First-principles data

compound & space group & case & method & atomic volume [Å^3/atom] & measured \\
\hline
ordered MoS$_{0.5}$Se$_{0.5}$Te & P3m1 & - & rev-vdW-DF2 & 21.9 & - \\
RbCuS2 & Cmcm & - & r²SCAN & 32.0 & - \\
HgZnSeS & P3m1 & - & r²SCAN & 24.3 & - \\
Mn$_6$Hg$_2$CN & P4/mmm & - & MACE-MPA-0 (machine-learned potential) & 12.9 & - \\
MnP & Pnma & - & PET-OMat-S (machine-learned potential) & 12.1 & volume = 12.34 Å³/atom (diffraction) \\
Li2BiSbS4 & P4/mmm & 1 + 1 superlattice & revTPSS & 20.7 & - \\
InGa$_2$PSb$_2$ & P3m1 & - & GGA-PBEsol & 27.5 & - \\
HfTiGe2 & Pmma & - & GGA-PBE & 17.8 & - \\
VGeO$_4$ & Cmmm & (1+1) SL & GGA-PBEsol & 9.6 & - \\
cubic BaTiO3 & Pm-3m & - & rigid-ion Morse (force field) & 12.8 & volume = 12.86 Å³/atom (diffraction) \\
BaSrCa$_2$N$_2$Cl$_2$ & R3m & (1+1) SL & PET-MAD-S 1.6+D3(BJ) (machine-learned potential) & 21.6 & - \\
La$_2$PbSn$_5$ & Pmmm & - & GGA-PBEsol & 26.9 & - \\